DFT results

[r2SCAN meta-GGA] B2 zirconium cobalt: volume = 17 Å3/atom [measured: volume = 16.29 Å³/atom (diffraction)]
[r2SCAN+rVV10] Rb6Si10O23 (Amm2): volume = 15 Å3/atom [measured: volume = 15.73 Å³/atom (diffraction)]
[r2SCAN meta-GGA] SrRu2B2 (I4/mmm): volume = 17 Å3/atom
[r2SCAN+rVV10] NaSn2Te3 (Pnma): volume = 31 Å3/atom